{"compound": "Ba3NiSi2O8", "space_group": "No. 15", "method": "PBE+U", "largest local magnetic moment (spin contribution) [μ_B]": 1.830}
{"compound": "ScBN2", "space_group": "No. 12", "method": "DFT-PBEsol", "remark": "doubtful: the gap is so narrow that the bands may be crossed or inverted", "calculated smallest direct gap [eV]": 0.142}
{"compound": "Ca4FeTaO8", "space_group": "No. 65", "method": "DFT-PBEsol", "formation enthalpy [eV atom⁻¹]": -2.75}
{"compound": "MgHg2N2", "space_group": "No. 140", "method": "DFT-PBE", "density of states N(E) averaged over approximately E_F ± 0.2 eV [states/eV per atom]": 0.755, "structural energy difference relative to the P-3m1 form [meV per atom]": 593.6}
{"compound": "MgCd3", "space_group": "Pm-3m", "method": "PET-MAD-S 1.6 (machine-learned potential)", "G_VRH [GPa]": 12.59, "Hill Young's modulus E_H [GPa]": 34.86, "elastic tensor component C11 [GPa]": 74.15, "elastic tensor component C12 [GPa]": 38.15, "elastic tensor component C44 [GPa]": 9.88, "ν_H": 0.384, "measured": "MgCd3 (P63/mmc): shear modulus = 11 GPa (Voigt average from measured stiffnesses)"}
{"compound": "A15 Cr3Pt", "system": "initialized in the P42/mmc phase", "method": "SevenNet-l3i5 (machine-learned potential)", "formation enthalpy [eV atom⁻¹]": -0.10}
{"compound": "InGa3N2As2", "space_group": "No. 6", "method": "WC", "volume [A^3/atom]": 17.8}
{"compound": "PdSb2", "space_group": "No. 15", "system": "ε_biax = -1.2% in the (001) plane", "method": "DFT-r2SCAN", "volume [A^3/atom]": 25.7, "measured": "unstrained PdSb2 (Pa-3): volume = 22.45 Å³/atom (diffraction)"}